Y3InC (Pm-3m): calculated and measured properties

Lattice constant a: experiment: 4.902 Å (single crystal, single-crystal diffraction) | calculated: GGA-PBEsol 4.865 Å; r2SCAN meta-GGA 4.919 Å